{"compound": "PbTiCO", "space_group": "P3m1", "method": "HSEsol", "calculated bandgap energy [eV]": 0.0}
{"compound": "niobium disulfide", "space_group": "P3̄m1", "method": "PBE+D3(BJ)", "theoretical density [g/cm³]": 4.771, "mean distance to the closest neighbouring atom [Å]": 2.467, "unit-cell edge length a [Å]": 3.318, "unit cell dimension c [Å]": 5.732, "average of the 6 shortest interatomic distances from the Nb site [Å]": 2.467, "experiment": "NbS2 (P-3m1): a = 3.42, c = 5.938 Å (film, 293 K, synchrotron powder XRD); NbS2 (phase not stated): density 4.4 g/cm³"}
{"compound": "tetragonal Ruddlesden-Popper Hf₂O₇Sr₃", "space_group": "I4/mmm", "system": "+1% axial strain in the [110] direction", "method": "DFT-PBEsol", "unit-cell edge length a [Å]": 4.098, "unit cell dimension c [Å]": 20.75, "theoretical density [g/cm³]": 6.975, "mean distance to the closest neighbouring atom [Å]": 2.178, "shortest Hf nearest-neighbour distance [Å]": 2.050, "distance from hafnium to the furthest atom in its first coordination sphere [Å]": 2.068}
{"compound": "germanium telluride", "system": "nanosheet", "method": "DFT (r2SCAN)", "conduction band minimum below the vacuum level [eV]": 3.3}
{"compound": "rhombohedral cesium germanium chloride", "method": "DFT-PBE", "remark": "without LO-TO splitting", "highest phonon wavenumber at q = 0 (without LO–TO splitting) [1/cm]": 226, "experiment": "highest zone-centre phonon 237 cm⁻¹ (powder, unpolarised Raman)"}
{"compound": "ReSe₂Te₂W", "space_group": "P3m1", "method": "r2SCAN+rVV10", "remark": "doubtful: it includes the strain energy of another functional's geometry", "ΔE_f [eV atom⁻¹]": -0.1}
{"compound": "GeNi₄Si₃", "space_group": "R3", "system": "(0001) in-plane biaxial strain of -1.5%", "method": "DFT-PBE", "calculated bandgap energy [eV]": 0.0}
{"compound": "AgLiSO4", "space_group": "P63", "method": "PBEsol+D3", "CBM effective mass [mₑ]": 0.56}
{"compound": "delta-titanium hydride", "space_group": "Fm3̄m", "method": "DFT-PBEsol", "remark": "without LO-TO splitting", "highest phonon wavenumber at q = 0 (without LO–TO splitting) [1/cm]": 1317}
{"compound": "Si₅Sn", "space_group": "Imm2", "system": "at a pressure of 0.5 GPa", "method": "DFT-PBEsol", "remark": "without LO-TO splitting", "highest phonon wavenumber at q = 0 (without LO–TO splitting) [1/cm]": 500}
{"compound": "FeMgO₂", "space_group": "P4/mmm", "method": "DFT (r2SCAN)", "electronic DOS in a window of about ±0.2 eV centered on the Fermi energy [states/eV per atom]": 0.276, "Fermi velocity averaged over the Fermi surface [10⁵ m/s]": 4.465, "spin polarization near E_F [%]": -61.52, "maximum local spin moment [Bohr magnetons]": 3.245}
{"compound": "C₂SiZr", "space_group": "R3m", "system": "keeping the TiSiC₂ lattice", "method": "DFT-PBEsol", "remark": "without LO-TO splitting", "highest phonon wavenumber at q = 0 (without LO–TO splitting) [1/cm]": 908}